Simulation summary

tungsten dioxide [I4/mmm] by r2SCAN+rVV10 => cell volume per atom 10 Å³/atom [experiment: WO2 (P21/c): volume 11.09 Å³/atom (diffraction)]
NaInSe2 [P-3m1] by DD-r2SCANH => computed VBM–CBM gap 2.4 eV
ScTiMn4 [F-43m], ε_biax = -3% in the (111) plane, all other strains zero by r²SCAN (remark: doubtful) => DOS within ~0.2 eV of E_F 0.683 states/eV per atom, spin polarization around the Fermi energy 55.09 %, maximum atom-resolved spin moment 1.931 Bohr magnetons, E(ε) − E(0) 28.59 meV atom⁻¹, average in-plane normal stress (+ tensile, − compressive) -11.53 GPa
NbNi2Al3 [P4/mmm] by r²SCAN => E_form -0.6 eV/atom
GaBP2 [P-4m2] by DFT-LDA => computed minimum direct band gap 0.601 eV
Zr2TaSiC4 [P3m1], -1.5% (11-20) biaxial strain by MACE-MPA-0 (machine-learned potential) => lowest zone-center optical phonon frequency (negative if imaginary) 58.17 cm^-1
B2 NiMn, under uniaxial strain of +1.6% in the [110] direction by r²SCAN => density ρ 7.503 g/cc, average distance from each atom to its closest neighbor 2.526 Å, shortest Ni–X distance (X in the first shell) 2.526 Å, distance from nickel to the furthest atom in its first coordination sphere 2.549 Å, average Poisson strain -0.414 %
InGaBi2O8 [P-1] by r²SCAN (remark: doubtful: the gap is so narrow that the bands may be crossed or inverted) => computed minimum direct band gap 0.141 eV
As2TeSeCl2 [P-1] by rVV10 => average nearest-neighbor distance around Te (CN = 3) 2.788 Å
AuGeAs2 [C2/m] by r2SCAN-L => DOS within ~0.2 eV of E_F 0.351 states/eV per atom, average electron speed at the Fermi level 8.575 10⁵ m/s
Mg2Cd2HgSeTe4 [Cm], -2% (010) biaxial strain by mBJ => computed minimum direct band gap 1.605 eV
KSbSe2 [C2/c] by r2SCAN+rVV10 (remark: doubtful: it includes the strain energy of another functional's geometry) => E_form -0.8 eV/atom